Simulation summary

MnSe [Cmcm] by MACE-MPA-0 (machine-learned potential) (remark: doubtful) → cell volume per atom 20.1 Å^3/atom [experiment: MnSe (P63mc): volume 24.70 Å³/atom (diffraction)]
4H-carborundum by vdW-DF → cell volume per atom 10.8 Å^3/atom [experiment: SiC (24-layer polytype, R3m): volume 10.37 Å³/atom (diffraction)]
γ-Nb4N3 [I4/mmm], -0.75% biaxial strain in the (110) plane by GGA-PBE → cell volume per atom 11.9 Å^3/atom
Mg2Ti3O8 [No. 186] by GGA-PBE → cell volume per atom 11.2 Å^3/atom